PET-OMAD-S (machine-learned potential) run on trigonal InAlNSb (#156) (remark: without LO-TO splitting) finished: highest phonon wavenumber at q = 0 (without LO–TO splitting) = 656 cm^-1
SevenNet-l3i5 (machine-learned potential) run on rhombohedral BFO, +0.75% biaxial strain in the (0001) plane finished: E(ε) − E(0) = 1.197 meV per atom, avg. in-plane stress (+ = tension) = 1.967 GPa
DFT-PBE run on orthorhombic NbWO₄ (#65), +1.6% biaxial strain in the (001) plane, other dimensions held finished: average nearest-neighbor distance = 2.037 Å, minimum first-shell distance around W = 2.000 Å, maximum first-shell W–neighbour separation r_max = 2.069 Å
DFT-PBE run on Sr2CdAlBi4 (I-4m2) finished: formation energy = -0.41 eV/atom
DFT-PBE run on NaLiTaNbO6 (R3) finished: formation energy = -2.62 eV/atom
GFN1-xTB (tight binding) run on W2MoReS8 (Pmm2), -0.75% biaxial strain in the (010) plane (remark: doubtful: it relaxed to a cell whose proportions differ from the given one's by over 8%) finished: volume = 17.0 A^3/atom
DFT-PBEsol run on indium(III) antimonide-IV (#63) finished: density of states within about 0.4 eV of the Fermi energy = 0.380 states/eV per atom, modulus of rigidity (Hill average) = 21.55 GPa, Young's modulus E in the Hill approximation = 56.07 GPa, energy difference ΔE with respect to the zincblende phase = 54.20 meV per atom, ν_H = 0.301, polycrystalline longitudinal elastic wave velocity v_l = 3.227 km/s [measured: InSb (F-43m): shear modulus 22.1 GPa (isotropic average of measured elastic constants), Poisson's ratio 0.298 (isotropic average of measured elastic constants), longitudinal speed of sound 3.7 km/s; InSb (zincblende, F-43m): Young's modulus 61.9 GPa (isotropic polycrystal average)]
DFT-r2SCAN run on rhombohedral BaSnS₂ (#166) (remark: doubtful: it includes the strain energy of another functional's geometry) finished: formation energy = -1.35 eV/atom
SevenNet-0 (machine-learned potential) run on hexagonal ZrCo₆Ge₃Si₃ (#187), +1.6% biaxial strain in the (0001) plane finished: volume = 13.1 A^3/atom
DFT-PBEsol run on monoclinic K₂TaNbO₆ (#6), -2.25% biaxial strain in the (001) plane, other dimensions held finished: E(ε) − E(0) = 18.88 meV per atom, avg. in-plane stress (+ = tension) = -11.40 GPa
DFT-PBEsol run on tetragonal PbHgTe₂ (#115) finished: crystal density = 6.817 g cm⁻³, average nearest-neighbor distance = 2.912 Å, lattice parameter along the a axis = 4.760 Å, c-axis length = 7.129 Å, ⟨d⟩ from the Pb site to its 4 NNs = 3.112 Å
DFT-PBEsol run on orthorhombic Hf₂ZrTiN₄ (#65) finished: maximum first-shell N–neighbour separation r_max = 2.274 Å